Computed values

CuPS3 (P4_2/mnm), under uniaxial strain of +2.4% in the [001] direction
functional: HSE06
theoretical band gap E_g: 2.2 eV
measured: unstrained CuPS3 (P42/mnm): band gap 2.2 eV (298 K, UV-vis diffuse reflectance)

InAgCu2Sn8 (I4/mmm)
functional: r2SCAN+rVV10
near-Fermi-level density of states (DOS, window half-width ≈ 0.4 eV): 0.396 states/eV per atom

MgScCuSn (F-43m), in the MgScPdSn lattice
functional: PBEsol
frequency of the lowest Γ-point optical mode (negative values denote imaginary frequencies): 81.00 cm^-1
mean free path l_e of conduction electrons at 300 K: 7.739 nm

Sn3S2Se4 (Cm)
functional: HSE06+D3(BJ)
theoretical band gap E_g: 1.5 eV

TiTaCu2 (P2/m)
functional: PBEsol
frequency of the lowest Γ-point optical mode (negative values denote imaginary frequencies): 60.32 cm^-1

LaIr2SiAs (I4mm)
functional: HSE06
near-Fermi-level density of states (DOS, window half-width ≈ 0.2 eV): 0.268 states/eV per atom

Ti2ZnSn (P4/mmm)
functional: HSEsol
single-crystal elastic constant C13: 90.05 GPa
single-crystal elastic constant C33: 203.0 GPa
single-crystal elastic constant C44: 112.6 GPa
VRH Poisson's ratio: 0.239
isotropic aggregate V_P: 5.769 km s⁻¹
transverse elastic wave velocity in the polycrystal: 3.377 km s⁻¹

NiSiP2 (P-4m2)
functional: LDA
bulk modulus K: 127 GPa

BaMgAl3 (I-4m2), in the BaMgGa3 lattice
functional: HSE06
theoretical band gap E_g: 0.0 eV

Zr2NiS4 (Cm)
functional: HSE06
atomic volume: 19 Å³ per atom

Ag4Pt2GaGe (P-6m2)
functional: r2SCAN-L
remark: doubtful: it includes the strain energy of another functional's geometry
enthalpy of formation: -0.1 eV atom⁻¹

SrZnSbH (P3m1)
functional: r²SCAN
enthalpy of formation: -0.7 eV atom⁻¹

CuGaI4 (I-4), pressure: 1 GPa
functional: PBEsol
frequency of the lowest Γ-point optical mode (negative values denote imaginary frequencies): 44.04 cm^-1

titanium monofluoride (TiF) (R-3m), pressure: 6 GPa
functional: SCAN+rVV10
theoretical band gap E_g: 0.0 eV

La2PdCu3 (Pmm2)
functional: PBEsol
bulk resistivity at room temperature: 30 μΩ cm

CsBe4As3 (P4/mmm)
functional: r²SCAN
atomic volume: 19 Å³ per atom

YHBr2 (P6_3/mmc)
functional: rVV10
bulk modulus K: 31 GPa

Ca6Se3O2 (C2/m)
functional: AM05
theoretical band gap E_g: 0.0 eV

trititanium aluminide (Ti3Al) (I4/mmm)
functional: r²SCAN
bulk resistivity at room temperature: 47 μΩ cm
measured: Ti3Al (P63/mmc): resistivity 118 μΩ cm (295 K)

FeNi5 (P4/mmm)
functional: PBEsol+DMFT
largest long-lived d-shell local moment in the paramagnetic state: 2.286 μB
largest instantaneous d-electron local moment: 2.636 μB

TaZrWMo (P4mm)
functional: PBEsol
elastic Debye temperature θ_D: 245.8 K

LiNbO3-type zinc metagermanate, under uniaxial strain of -1% in the [11-20] direction
functional: r²SCAN
frequency of the lowest Γ-point optical mode (negative values denote imaginary frequencies): 126.9 cm^-1
one-third of the trace of the high-frequency dielectric tensor: 4.274
mean long-wavelength refractive index: 2.067

Ca2Rh3As (R-3m)
functional: r2SCAN+D3(BJ)
enthalpy of formation: -0.8 eV atom⁻¹

PdTeBr2 (P2_1/m)
functional: GAM
CBM effective mass: 0.49 mₑ

Cu3AgCl4 (I-42m), (001) in-plane biaxial strain of +0.8%
functional: HSE06
theoretical band gap E_g: 2.2 eV

CrB-type vanadium monoboride (Cmcm), (100) in-plane biaxial strain of -1.2%
functional: r2SCAN+D3(BJ)
atomic volume: 9 Å³ per atom
measured: unstrained VB (Cmcm): volume 9.43 Å³/atom (diffraction)

TiV2Sb (P4_2/mmc)
functional: HSE06
theoretical band gap E_g: 0.0 eV

KRbS (P42/mmc)
functional: PBEsol
bulk modulus K: 19 GPa

delafossite copper indium oxide (R-3m), under uniaxial strain of -0.75% in the [11-20] direction
functional: r²SCAN
theoretical band gap E_g: 0.7 eV

WC-type niobium nitride (P-6m2)
functional: PBEsol
near-Fermi-level density of states (DOS, window half-width ≈ 0.2 eV): 0.125 states/eV per atom
direction-averaged ω_p: 1.653 eV
Drude plasma frequency for light polarized in the basal plane: 1.764 eV
orientationally averaged ρλ figure of merit: 57.04 10⁻¹⁶ Ω m²
product of resistivity and electron mean free path in the ab plane: 51.03 10⁻¹⁶ Ω m²
ρλ figure of merit for c-axis transport: 74.64 10⁻¹⁶ Ω m²
measured: NbN (Fm-3m): plasma energy 7.17 eV (film, 295 K, Drude-Lorentz fit to published optical spectra), plasma energy 9.15 eV (film, Drude-Lorentz fit to a published dielectric function)

CaCu5-type SrPt5, (10-10) in-plane biaxial strain of -2.4%
functional: CHGNet 0.3.0 (machine-learned potential)
atomic volume: 19 Å³ per atom
measured: unstrained SrPt5 (P6/mmm): volume 18.35 Å³/atom (diffraction)

Ti2AuAg3 (P4mm)
functional: r2SCAN+rVV10
atomic volume: 17 Å³ per atom